| crystal | space group | system | method | remark | result | observed |
|---|---|---|---|---|---|---|
| zinc silicon nitride | R3m, No. 160 | - | GGA-PBE | - | hole conductivity effective mass (directional harmonic mean) 0.590 m_e | - |
| dibarium stannate | I4/mmm, No. 139 | - | GGA-PBE | - | crystal density 6.335 g cm⁻³; mean nearest-neighbor separation 2.263 Å; lattice constant a 4.224 Å; lattice constant c 13.44 Å; ⟨dNN⟩ (Sn site, 6-fold coordination) 2.106 Å | a = 4.13, c = 13.27 Å; Ba2SnO4 (I4/mmm): density 6.4 g/cm³ (nanostructure, experimental, nanocrystalline powder, hydrostatic in toluene) |
| trisodium antimonate | P-43n, No. 218 | - | r²SCAN | - | calculated min. direct gap 2.987 eV | - |
| α-tungstia | P4/nmm, No. 129 | -1% biaxial strain in the (001) plane | GGA-PBEsol | - | calculated min. direct gap 0.554 eV | unstrained WO3 (P21/c): smallest direct gap 3.5 eV (direct optical gap, photoelectrochemical) |
| GeO4Zn3 | Cm, No. 8 | at 8 GPa | PET-OMat-S (machine-learned potential) | - | V/N 12 Å3/atom | - |
| PtS2Te2Zr | Cm, No. 8 | - | GGA-PBE | - | ΔEf -0.8 eV atom⁻¹ | - |
| SiSn3 | P-4m2, No. 115 | -1.5% biaxial strain in the (100) plane | GGA-PBE | - | strain energy 4.175 meV/atom; average of the two in-plane principal stresses (tension taken as positive) -1.370 GPa | - |
| Mg2SSe | P3m1 | +1% uniaxial strain along [0001] | GGA-PBEsol | - | calculated band gap 2.7 eV | - |
| As2BiGa4Sb | Pmm2, No. 25 | - | r²SCAN | without LO-TO splitting | highest-frequency Γ mode without LO–TO splitting 240 cm^-1 | - |
| Al2Ga2InSb5 | Cm, No. 8 | +2.4% biaxial strain in the (010) plane | GGA-PBE | - | V/N 32 Å3/atom | - |
| CoRu4 | R-3m, No. 166 | +2.4% biaxial strain in the (0001) plane, other dimensions held | GGA-PBE | - | average DOS within approximately ±0.2 eV of the Fermi level 1.365 states/eV per atom; spin polarization near the Fermi level -9.13 %; largest local magnetic moment (spin contribution) 1.632 μ_B; strain energy 31.02 meV/atom; average of the two in-plane principal stresses (tension taken as positive) 14.48 GPa | - |
| B3Cr5 | I4/mcm, No. 140 | -1.2% uniaxial strain along [001] | GGA-PBE | - | V/N 9 Å3/atom | unstrained B3Cr5 (I4/mcm): volume 9.91 Å³/atom (diffraction) |